Computed values

Q: What does PBEsol give for Al1 O3 Sb1 [R3m]?
A: The lowest Γ-point phonon frequency excluding acoustic modes (imaginary reported as negative) is 190.0 cm^-1.

Task: estimate the PBEsol result for Nb1 Sn2 V5 [P4̄m2] (remark: without LO-TO splitting).
Answer: highest phonon wavenumber at q = 0 (without LO–TO splitting) 253 cm^-1

Q: What does r²SCAN+D3(BJ) give for Bi1 Ge1 Te3 [R3̄] (+1.5% uniaxial strain along [1-100]) (remark: without LO-TO splitting)?
A: The highest phonon wavenumber at q = 0 (without LO–TO splitting) is 289 cm^-1.

Task: estimate the WC result for Y3ZnAlIn [I4/mmm] (remark: doubtful: it includes the strain energy of another functional's geometry).
Answer: formation energy referenced to the P4/mmm phases of Y₃ZnAl₂ and Y₃ZnIn₂ 9.914 meV/atom

Task: estimate the r²SCAN+D3(BJ) result for Au1 H1 Se1 [P1̄] (remark: doubtful: the gap is so narrow that the bands may be crossed or inverted).
Answer: calculated lowest direct band-gap energy E_dir 1.095 eV

Q: What does HSE12s give for Cr1 Mo1 N1 [P4/nmm]?
A: The B0 is 355 GPa.

Q: What does PET-OMat-S (machine-learned potential) give for Ba1 Rb2 Se4 Th1 [P2/m]?
A: The average volume per atom is 36.5 Å³ per atom.

Task: estimate the LDA+SOC result for Al1 Co2 Ni1 Pt2 [P4mm].
Answer: calculated band-gap energy 0.00 eV

Q: What does GW (G₀W₀@r²SCAN) give for Hf1 S6 Sn2 [R3̄]?
A: The calculated lowest direct band-gap energy E_dir is 2.134 eV.

Q: What does PBEsol give for S2 Sc3 [R3̄m] (+1.2% uniaxial strain along [0001])?
A: The ab-plane electron-phonon resistivity at 300 K is 105.2 μΩ-cm, the phonon-limited electrical resistivity ρc at 300 K is 66.00 μΩ-cm, the λe-ph is 0.407 and the electron mean free path λ (300 K) is 2.534 nm.

Task: estimate the PBEsol result for Cu2 La1 Sc1 [P4/mmm].
Answer: E_f -0.17 eV atom⁻¹

Q: What does PBEsol give for wurtzite CdSe [P6₃mc]?
A: The average volume per atom is 28.1 Å³ per atom.
As measured, it has a volume of 28.05 Å³/atom (diffraction).

Task: estimate the r²SCANh result for ordered Ge₀.₁₂₅Si₀.₈₇₅ [P3m1] (-1.5% biaxial strain in the (10-10) plane, other dimensions held).
Answer: calculated band-gap energy 0.81 eV

Task: estimate the r2SCAN result for Ca1 Mn1 P2 Rh1 [I4̄m2] (-1% uniaxial strain along [100]).
Answer: average volume per atom 15.4 Å³ per atom

Q: What does vdW-DF-cx give for LiHfPdAl [F-43m]?
A: The average volume per atom is 15.6 Å³ per atom.

Task: estimate the PET-OMat-S (machine-learned potential) result for P1 Te1 Ti1 [Immm].
Answer: lowest Γ-point phonon frequency excluding acoustic modes (imaginary reported as negative) 97.36 cm^-1

Q: What does PET-MAD-S 1.6 (machine-learned potential) give for BaNiPF [P4/nmm]?
A: The average volume per atom is 18.8 Å³ per atom.

Q: What does PET-MAD-S 1.6 (machine-learned potential) give for Mg1 N1 Sc1 Ti2 [P4/mmm]?
A: The C44 is 71.47 GPa, the isotropic Poisson ratio (VRH) is 0.281, the vL (polycrystal) is 7.199 km s⁻¹, the shear sound speed (polycrystalline) is 3.976 km s⁻¹ and the Debye temperature derived from elastic moduli is 526.0 K.

Task: estimate the MS-PBEl result for Br6 Ca1 Cs1 Sb1 [P312].
Answer: effective mass of electrons 1.56 m0

Task: estimate the PBEsol+DMFT result for N4 Ta2 Ti1 Zr1 [Pmm2].
Answer: largest paramagnetic-state d-shell local moment at long times 0.120 μB, instantaneous d-shell moment (maximum over sites) 1.441 μB and quasiparticle mass enhancement factor m*/mb 1.075

Task: estimate the r2SCAN result for Cs2K2BeBi2 [R-3m].
Answer: hole conductivity effective mass (directional harmonic mean) 1.322 m0

Task: estimate the HSE06 result for Mo1 P1 Rh1 [P6̄2m].
Answer: calculated band-gap energy 0.00 eV

Q: What does PET-OMat-S (machine-learned potential) give for Pb4 S1 Se2 Te1 [P4/mmm]?
A: The average volume per atom is 30.8 Å³ per atom.

Q: What does HSE06 give for Cr3 Si8 W1 [C222] (remark: doubtful)?
A: The calculated band-gap energy is 0.41 eV.